DFT results

compound; symmetry; system; method; result; observed
Mn2Mo3O8; P6_3mc, no. 186; -; AM05; mean atomic volume 11 Å^3/atom; volume 11.48 Å³/atom (293 K, diffraction)
K2Sn2S5; C2/c, no. 15; r2SCAN+rVV10 optimized structure; G₀W₀@r2SCAN; calculated band gap Eg 2.8 eV; band gap 2.36 eV (monoclinic)
Rh2FeSn; I4/mmm, no. 139; -; PBE0; ΔHf -0.7 eV per atom; -
rhombohedral TiF3; -; -; HSEsol; calculated band gap Eg 2.2 eV; -
RhSb3; Im-3; -; DFT-r2SCAN; a-axis lattice constant 9.312 Å; a = 9.232 Å (skutterudite, 298 K)
α-USi2; -; -; OFR2; mean atomic volume 18 Å^3/atom; volume 18.14 Å³/atom (diffraction)
γ'-MoC; P6_3/mmc, no. 194; -; DFT-PBE; "a-axis lattice constant 3.010 Å; unit-cell edge length c 10.709 Å"; a = 2.932, c = 10.97 Å (γ', TiP type, probably stabilised by oxygen or other impurities)
Rh2Si; Pnma, no. 62; -; r2SCANh; Rh spin magnetic moment ms 0.24 Bohr magnetons; -